Simulation summary

GGA-PBEsol run on anti-K2NiF4-type Ca₄As₂O finished: mass density = 3.488 g/cm³, mean distance to the closest neighbouring atom = 2.551 Å, length of lattice vector a = 4.509 Å, c-axis lattice parameter = 15.28 Å, mean first-shell distance at the Ca site = 2.375 Å; vs experiment: a = 4.537 Å
r²SCAN run on Ba₃SiBr₂ (No. 71) finished: mass density = 4.210 g/cm³, mean distance to the closest neighbouring atom = 3.304 Å, length of lattice vector a = 4.856 Å, b-axis lattice constant = 6.702 Å, c-axis lattice parameter = 14.54 Å, avg. NN distance at the Br site (6 neighbors) = 3.473 Å
r²SCAN run on BaAl₄Se₇ (No. 15) finished: mass density = 3.793 g/cm³, mean distance to the closest neighbouring atom = 2.436 Å, length of lattice vector a = 17.50 Å, b-axis lattice constant = 11.53 Å, c-axis lattice parameter = 7.210 Å, β (conventional cell) = 106.1 deg
HSE run on NaLiV₂S₄ (No. 164) finished: mass density = 3.589 g/cm³, mean distance to the closest neighbouring atom = 2.432 Å, length of lattice vector a = 3.235 Å, c-axis lattice parameter = 13.28 Å, avg. NN distance at the V site (6 neighbors) = 2.359 Å